DFT results

| Crystal | Symmetry | System | Functional | Remark | Result | expt. |
|---|---|---|---|---|---|---|
| (110)-oriented F6 Os1 Rb2 surface | Fm-3m | 12.2 Å film | DFT (PBEsol) | - | γ_surf 0.13 J/m^2 | - |
| Cu1 Pt4 Sn1 | C2/m | - | DFT (PBEsol) | - | D(E) averaged from about 0.2 eV below to about 0.2 eV above EF 0.535 states/eV per atom; shear modulus (VRH average) 47.59 GPa; modulus of elasticity (Hill average) 133.3 GPa; Poisson's ratio (Voigt–Reuss–Hill average) 0.400; longitudinal sound velocity vl (polycrystalline) 4.054 km s⁻¹; speed of sound (shear waves, polycrystal) 1.655 km s⁻¹ | - |
| Cu1 Pt3 | P4/mmm | - | DFT (r2SCAN) | - | E_f -0.08 eV per atom | - |
| (100)-oriented Fe1 Ru1 Si1 surface | Cmcm | 3.8 Å film | DFT (LDA) | - | magnetic moment per atom 0.47 Bohr magnetons per atom | - |
| beta-diindium trisulfide | - | Hg(In) defect (site 2 of 3), 1 in 16 | DFT (LDA) | - | computed largest gap near EF 0.742 eV; computed energy gap between occupied and unoccupied states 0.000 eV | undoped In2S3 (I41/amd): band gap 2.12 eV (powder, optical characterisation) |
| In1 Mn1 | P4/mmm | - | SevenNet-0 (machine-learned potential) | - | elastic stiffness coefficient c44 58.75 GPa; Poisson's ratio (Voigt–Reuss–Hill average) 0.330; longitudinal sound velocity vl (polycrystalline) 3.935 km s⁻¹; speed of sound (shear waves, polycrystal) 1.983 km s⁻¹; Debye temperature from elastic constants 253.1 K | - |
| (100)-oriented Co1 Mn2 Ni1 surface | I-4m2 | 5.2 Å film | DFT (PBEsol) | doubtful | work function 4.68 eV | - |
| InAl2B2As5 | Cm | Pb substituting for Al (site 2 of 2), 1 in 6 | DFT (r2SCAN) | - | energy of substitution 2.70 eV | - |